Computed values

## orthorhombic platinum hafnium silicide Pt2HfSi (No. 62), (211) facet
r²SCAN results
surface energy: 1.84 J/m²

## monoclinic strontium hafnium oxide Sr2Hf3O8 (No. 12)
HSE results
calculated band gap: 5.95 eV

## Mg2SbN3 (C2/m)
r²SCAN results
bulk modulus: 168 GPa

## hexagonal intermetallic Zr5Sn4 (No. 193), (11-22) facet
r²SCAN results
work function: 4.09 eV

## tetragonal La4Si2O7Se3 (No. 141)
HSE results
net magnetic moment: 0.00 μB per atom

## cubic chromium boride CrB4 (No. 229)
r²SCAN results
volume: 9.4 Å³ per atom
measured: CrB4 (Immm): volume = 7.45 Å³/atom (diffraction)

## RbNiCoF6 (Imma)
r2SCAN+U results
bulk modulus: 57 GPa

## half-Heusler PrPdBi, (100) facet
r²SCAN results
remark: may be polar
surface energy: 0.96 J/m²